* ZnSnS3 in R-3, no. 148: DFT (LDA) lowest optical phonon at the zone centre (negative if imaginary) 63.90 cm⁻¹
* Ti2Si in P63/mmc: DFT (LDA) volume 14.3 Å³ per atom
* RuNiZnGa in F-43m, no. 216: PET-OMat-S (machine-learned potential) longitudinal speed of sound in a polycrystal 5.324 km/s, transverse speed of sound in a polycrystal 2.711 km/s, elastic Debye temperature 384.1 K
* TeAsI in P3m1, no. 156: TASK calculated band gap 1.40 eV
* hafnium titanate in Pmc21, no. 26: WC calculated band gap 2.76 eV; vs observed: HfTiO4 (orthorhombic, Pbcn): optical gap = 3.42 eV (film, annealed, indirect allowed transition, XPS Hf:Ti 0.38:0.62, optical absorption)
* chalcopyrite BeGeN2, ε_biax = +1.6% in the (100) plane: DFT (LDA) calculated band gap 2.85 eV; vs observed: unstrained BeGeN2 (Pmc21): band gap = 4.9 eV (powder, diffuse reflectance)
* HfVSe4 in P2/m, no. 10: r2SCAN+D3(BJ) mean distance from the V site to its 6 nearest neighbours 2.542 Å
* Sc2GeN in P63/mmc: LDA (VWN) density of states within about 0.2 eV of the Fermi level 0.299 states/eV per atom
* B2AsSb in R3m, no. 160: PET-MAD-S 1.6 (machine-learned potential) mean lattice thermal conductivity at 300 K 254.0 W/(m K), lattice thermal conductivity across the c axis at 300 K 301.6 W/(m K), lattice thermal conductivity along the c axis at 300 K 158.8 W/(m K), mean lattice thermal conductivity at 300 K with a single isotope of each element 312.7 W/(m K)
* Nb4TaC2N3 in P-6m2: DFT (PBEsol) density of states within about 0.2 eV of the Fermi level 0.430 states/eV per atom, shear modulus (Hill average) 192.4 GPa, Young's modulus (Hill average) 480.8 GPa, elastic constant C11 568.5 GPa, elastic constant C12 205.1 GPa, elastic constant C13 131.9 GPa
* Sb4AlN5 in I-4m2, no. 119: vdW-DF2 volume 18.2 Å³ per atom
* CsTiO6Cl in P312, +2.4% biaxial strain in the (0001) plane: DFT (r2SCAN) strain normal to the (0001) plane -1.190 %
* Cu2InAuSn2 in P-4m2, no. 115: DFT (r2SCAN) volume 20.1 Å³ per atom
* LaTi2PdAu in I4mm, no. 107: DFT (LDA) density of states within about 0.2 eV of the Fermi level 1.321 states/eV per atom
* AuInGe in F-43m, no. 216: DFT (PBEsol) density of states within about 0.2 eV of the Fermi level 0.362 states/eV per atom, mean Fermi velocity 9.127 10⁵ m/s, elastic constant C11 69.40 GPa, elastic constant C12 74.68 GPa, elastic constant C44 -15.96 GPa
* Bi4Se2S in R-3m: HSE06+D3(BJ) density of states within about 0.2 eV of the Fermi level 0.062 states/eV per atom